Compound  Symmetry  System  Method  Theoretical bandgap [eV]  experimental value
tetradymite-type Bi2Te2Se  R-3m, no. 166  uniaxial [1-100] strain of +0.75%  LDA  0.00  unstrained Bi2Te2Se (kawazulite, rhombohedral tetradymite-type, R-3m): band gap 0.3 eV (single crystal, 295 K, infrared reflectance with Kramers-Kronig analysis)
tetragonal Sr3TiGeO7  I4mm, no. 107  in the Sr3TiSnO7 lattice  PBEsol  1.70  -
Hf3PtSe8  P-3m1  -4.5% biaxial strain in the (0001) plane, other dimensions held  HSE06+D3(BJ)  0.34  -
orthorhombic BaSr2Hg4  Immm, no. 71  -3% (001) biaxial strain  HSE06  0.00  -
Nb2AlC MAX phase  P63/mmc  -  r2SCAN-L  0.00  band gap 0 eV (a metal, no gap)
TlLi2BiCl6  R-3  -  PBEsol  3.11  -
tetragonal Sc5Ir4Ga  P4/mmm, no. 123  in the Sc5Co4Ga lattice  PBEsol  0.00  -
monoclinic BiCrCl6  C2, no. 5  120° spiral magnetic order  HSE06  3.45  -
rhombohedral SrPdBr6  R-3, no. 148  -  HSE06  1.87  -
tetragonal CeBiTe  P4/nmm, no. 129  -3% (100) biaxial strain  BEEF-vdW  0.00  -
CoNb2Si2  C2/m  -  PBEsol  0.00  -
hexagonal Ba2CuAgSb2  P-6m2, no. 187  uniaxial [11-20] strain of -1%  HSE06  0.41  -